{"formula": "Ga2Al2BAs5", "sg": "R3m", "case": "Sn substituting for Al (site 2 of 2), 1 in 8", "xc": "HSE06", "computed widest gap near the Fermi level [eV]": 0.831, "computed gap between filled and empty levels [eV]": 0.000}
{"formula": "Ga4TeS3", "sg": "#8", "case": "Te-site As (AsTe), site fraction 1/4", "xc": "LDA", "computed widest gap near the Fermi level [eV]": 0.809, "computed gap between filled and empty levels [eV]": 0.000}
{"formula": "GeBi2Te4", "sg": "#166", "xc": "rev-vdW-DF2", "computed widest gap near the Fermi level [eV]": 0.658, "computed gap between filled and empty levels [eV]": 0.658, "experiment": "band gap 0.19 eV (trigonal)"}
{"formula": "MgCd2HgS4", "sg": "#156", "case": "neutral vacant Mg site (VMg), cell size N_atoms = 32", "xc": "LDA", "remark": "doubtful: the moment doesn't fit the electron count, so bands are partly filled on this k-mesh", "computed widest gap near the Fermi level [eV]": 0.955, "computed gap between filled and empty levels [eV]": 0.000}
{"formula": "SnBi11Se9O12", "sg": "#38", "xc": "LDA", "computed widest gap near the Fermi level [eV]": 0.394, "computed gap between filled and empty levels [eV]": 0.000}
{"formula": "CsKNaP", "sg": "#164", "case": "neutral K-on-Na antisite (KNa), cell size N_atoms = 32", "xc": "HISS", "computed widest gap near the Fermi level [eV]": 1.139, "computed gap between filled and empty levels [eV]": 1.139}
{"formula": "galena (PbS)", "sg": "#225", "case": "Pb-site Ni (NiPb), site fraction 1/16", "xc": "r²SCAN", "computed widest gap near the Fermi level [eV]": 0.432, "computed gap between filled and empty levels [eV]": 0.432, "experiment": "undoped PbS (Fm-3m): band gap 0.4 eV (298 K)"}
{"formula": "Ba2NH", "sg": "#160", "case": "N-site C (CN), site fraction 1/7", "xc": "r²SCAN", "computed widest gap near the Fermi level [eV]": 0.677, "computed gap between filled and empty levels [eV]": 0.677}
{"formula": "Mg2AgF5", "sg": "Cmcm", "case": "neutral F vacancy (site 3 of 3), 48-atom cell", "xc": "HSEsol", "computed widest gap near the Fermi level [eV]": 2.184, "computed gap between filled and empty levels [eV]": 0.889, "net spin moment of the cell [μB]": 1, "largest spin moment on one atom [μB]": 0.097}
{"formula": "Pb5CdSe3Te3", "sg": "#1", "case": "neutral vacant Pb site (VPb) (next to 1 Se and 5 Te), cell size N_atoms = 24", "xc": "TASK", "computed widest gap near the Fermi level [eV]": 1.602, "computed gap between filled and empty levels [eV]": 0.000}
{"formula": "Al6BP7", "sg": "#160", "case": "P-site As (AsP) (site 4 of 7), site fraction 1/21", "xc": "DD-RSH-CAM", "computed widest gap near the Fermi level [eV]": 1.966, "computed gap between filled and empty levels [eV]": 1.966}
{"formula": "Zn3GaAlN4", "sg": "#9", "xc": "HSE06", "computed widest gap near the Fermi level [eV]": 1.988, "computed gap between filled and empty levels [eV]": 1.988}
{"formula": "cubic perovskite SrSiO3", "xc": "r²SCAN", "computed widest gap near the Fermi level [eV]": 3.771, "computed gap between filled and empty levels [eV]": 3.771}
{"formula": "Cd3Zn2SeTe4", "sg": "#22", "case": "Te-site Sb (SbTe) (next to 2 Cd and 2 Zn), site fraction 1/12", "xc": "AM05", "computed widest gap near the Fermi level [eV]": 0.486, "computed gap between filled and empty levels [eV]": 0.000}
{"formula": "YScAlInN4", "sg": "#10", "xc": "evGW0@r2SCAN", "computed widest gap near the Fermi level [eV]": 2.504, "computed gap between filled and empty levels [eV]": 2.504}
{"formula": "Mg7PTe8", "sg": "#1", "case": "middle impurity pair", "xc": "HSE06", "computed widest gap near the Fermi level [eV]": 1.649, "computed gap between filled and empty levels [eV]": 1.649}
{"formula": "Pb4S3Se", "sg": "Fmm2", "case": "Sb substituting for Pb (next to 5 S and 1 Se), 1 in 16", "xc": "r²SCAN", "computed widest gap near the Fermi level [eV]": 0.670, "computed gap between filled and empty levels [eV]": 0.000}
{"formula": "Al6NP4As", "sg": "#6", "xc": "optB88-vdW", "computed widest gap near the Fermi level [eV]": 0.345, "computed gap between filled and empty levels [eV]": 0.345}
{"formula": "kesterite Cu2ZnGeS4", "case": "Cu-site Pb (PbCu) (site 1 of 2), site fraction 1/8", "xc": "SCAN", "computed widest gap near the Fermi level [eV]": 0.660, "computed gap between filled and empty levels [eV]": 0.000, "experiment": "undoped Cu2ZnGeS4 (I-4): band gap 2.07 eV (300 K, optical transmission)"}
{"formula": "SrScPO", "sg": "#26", "xc": "r2SCAN+rVV10", "computed widest gap near the Fermi level [eV]": 1.642, "computed gap between filled and empty levels [eV]": 1.642}
{"formula": "Sr-åkermanite (Sr2MgSi2O7)", "xc": "GW (G0W0@r2SCAN)", "computed widest gap near the Fermi level [eV]": 7.093, "computed gap between filled and empty levels [eV]": 7.093, "experiment": "optical gap 7.29 eV (powder, 10 K, host exciton peak in synchrotron VUV excitation spectrum)"}
{"formula": "Cs3MnF7", "sg": "#127", "case": "Cs-site Sr (SrCs) (10-fold site), site fraction 1/12", "xc": "PBEsol+U", "computed widest gap near the Fermi level [eV]": 1.393, "computed gap between filled and empty levels [eV]": 0.060}
{"formula": "IrIn2BiO8", "sg": "#65", "xc": "r2SCANh", "remark": "not the ground state; doubtful", "computed widest gap near the Fermi level [eV]": 1.177}
{"formula": "post-perovskite MgGeO3", "sg": "#63", "case": "Mg-site Sn (SnMg), site fraction 1/6", "xc": "HSE06", "computed widest gap near the Fermi level [eV]": 2.308, "computed gap between filled and empty levels [eV]": 1.723, "experiment": "undoped MgGeO3 (Pbca): optical gap 5.68 eV (polycrystal, 295 K, diffuse reflectance)"}